Computed values

InS, sheet, two layers, turned 180°, S over a hollow / PBE+D3(BJ) / lattice constant a 3.864 Å / mean distance to the nearest neighbour 2.530 Å / height between the outermost atoms 13.19 Å / spacing of the two layers' centres 8.013 Å
MnP-type palladium monosilicide (Pnma, no. 62) / DFT-r2SCAN / density 7.551 g/cm³ / mean distance to the nearest neighbour 2.441 Å / lattice constant a 5.610 Å / lattice constant b 3.441 Å / lattice constant c 6.130 Å / mean distance from Si to its 8 nearest neighbours 2.577 Å; vs experimental value: density = 7.69 g/cm³, a = 5.617, b = 3.391, c = 6.153 Å (diffraction, on the paper's own axes)
monoclinic Ba2AsPBr2 (Pc, no. 7), 4 + 4 superlattice / DFT-PBEsol / density 4.628 g/cm³ / mean distance to the nearest neighbour 2.788 Å / lattice constant a 9.370 Å / lattice constant b 9.729 Å / lattice constant c 9.880 Å / β of the conventional cell 120.6 °
rhombohedral Bi2ScAlO6 (R3, no. 146), 2 + 2 superlattice / RPBE (remark: doubtful) / hole mass (harmonic mean over directions) 2.224 m_e